Simulation summary

We ran r2SCAN-L on pyrite-type osmium diselenide and found that its formation energy from the elements is -0.21 eV/atom. Experiment gives it a formation enthalpy of -120.1 kJ/mol (298.15 K).
When indium orthovanadate-III is calculated with optB88-vdW, the formation energy from the elements is -2.25 eV/atom.
We ran vdW-DF3-opt2 on Nb4GaS8 [F-43m] and found that its formation energy from the elements is -1.12 eV/atom.
When D022 TaAl3 [I4/mmm] is calculated with rVV10, the formation energy from the elements is -0.31 eV/atom. In experiments on it, the formation enthalpy is -26.1 kcal/mol, or -0.283 eV/atom (298 K).
When Ag2NbS8P2 [Pnma] is calculated with vdW-DF-cx, the formation energy from the elements is -0.41 eV/atom.
When Nb4Sr5O15 [P-3c1] is calculated with revPBE+D3, the formation energy from the elements is -2.91 eV/atom.
We ran vdW-DF2 on InCsTe2 [C2/c] and found that its formation energy from the elements is -0.79 eV/atom.
We ran r2SCAN0 on K2CeP2O8 [I4_1/amd] and found that its formation energy from the elements is -2.82 eV/atom.
We ran revPBE on Ga5Ba4LiSe12 [P-42_1c] and found that its formation energy from the elements is -1.20 eV/atom.
When zinc-blende HgSe [F-43m] is calculated with RPBE, the formation energy from the elements is -0.06 eV/atom. As measured, HgSe (F-43m) has a formation enthalpy of -58.6 kJ/mol, or -0.304 eV/atom (sphalerite).
We ran RPBE on cubic caesium calcium chloride and found that its formation energy from the elements is -2.26 eV/atom.
When AlB2-type yttrium diboride is calculated with PET-OMATPES (a learned potential that was trained on r2SCAN), at its own relaxed structure and not DFT's, the formation energy from the elements is -0.64 eV/atom.
We ran DFT (PBEsol) on L21 SnCuRh2 and found that its formation energy from the elements is -0.35 eV/atom.
We ran BLYP on caesium thiocyanate [Pnma] (remark: it relaxed far from the starting structure) and found that its formation energy from the elements is -0.52 eV/atom. Measurements on it find a formation enthalpy of -50 kcal/mol, or -0.542 eV/atom (298 K, thiocyanate).
We ran MS2 on disodium sulfite [P-3] and found that its formation energy from the elements is -1.72 eV/atom. Experiment gives it a formation enthalpy of -1100.8 kJ/mol (298 K).
We ran vdW-DF2 on orthorhombic zinc monoantimonide [Pbca] and found that its formation energy from the elements is -0.09 eV/atom. Measurements on ZnSb (Pbca) find a formation enthalpy of -14 kJ/mol (orthorhombic Pbca).
When D022 Pt3V is calculated with DFT-LDA, the formation energy from the elements is -0.47 eV/atom. Measurements on it find a formation enthalpy of -110 kJ/mol (direct synthesis calorimetry at 1473 K).
We ran HSEsol on tetragonal triuranium silicide and found that its formation energy from the elements is -0.32 eV/atom. Measurements on it find a formation enthalpy of -105 kJ/mol (at 298 K, by calorimetry).
We ran PBE0 on Pr2Te4O11 [C2/c] and found that its formation energy from the elements is -1.83 eV/atom.
We ran HSE06 hybrid DFT on calcium pyrotantalate [C2] and found that its formation energy from the elements is -3.14 eV/atom.
We ran BEEF-vdW, with its ensemble's spread on B2 thallium monobromide and found that its formation energy from the elements is -0.92 eV/atom. Experiment gives TlBr (Pm-3m) a formation enthalpy of -173.2 kJ/mol (298.15 K).
When β-LiAl [Fd-3m] is calculated with optB86b-vdW, the formation energy from the elements is -0.20 eV/atom. In experiments on it, the formation enthalpy is -48.1 kJ/mol (298 K).
We ran r2SCAN meta-GGA on LaCsP4O12 [P2_1] and found that its formation energy from the elements is -2.63 eV/atom.
When arcanite (dipotassium sulfate) is calculated with revPBE, the formation energy from the elements is -1.74 eV/atom. When it is measured, the formation enthalpy is -2.129 eV per atom.
When rocksalt thorium(IV) carbide [Fm-3m] is calculated with PBE0, the formation energy from the elements is -0.40 eV/atom. Measurements on ThC (Fm-3m) find a formation enthalpy of -123.8 kJ/mol (298 K, standard enthalpy of formation).
We ran vdW-DF3-opt2 on potassium metasilicate [P2_1/c] and found that its formation energy from the elements is -2.48 eV/atom. Experiment gives K2SiO3 (phase not stated) a formation enthalpy of -372.5 kcal/mol, or -2.692 eV/atom (298 K).
We ran optB88-vdW on alpha-iron tetraphosphide [P2_1/c] and found that its formation energy from the elements is -0.39 eV/atom.
When marcasite-type osmium diphosphide is calculated with DFT (PBEsol), the formation energy from the elements is -0.60 eV/atom. In experiments on it, the formation enthalpy is -31.5 kcal/mol (298 K).
When SnNiCu2 [Fm-3m] is calculated with HSE06, corrected for spin-orbit coupling, the formation energy from the elements is 0.01 eV/atom. Experimentally, SnNiCu2 (alloy, Fm-3m) has a formation enthalpy of -56.39 kJ/mol, or -0.1461 eV/atom (298 K, tin solution drop calorimetry).
We ran revPBE on NaCl-type barium monosulfide and found that its formation energy from the elements is -2.08 eV/atom. Experiment gives BaS (Fm-3m) a formation enthalpy of -460 kJ/mol, or -2.384 eV/atom (298 K, tabulated standard enthalpy).
When Pd2Al [Pnma] is calculated with HSE06+D3, the formation energy from the elements is -1.01 eV/atom.
When aragonite-type lead(II) carbonate is calculated with r2SCANh, the formation energy from the elements is -1.49 eV/atom. Experimentally, it has a formation enthalpy of -699.2 kJ/mol (cerussite, 298.15 K).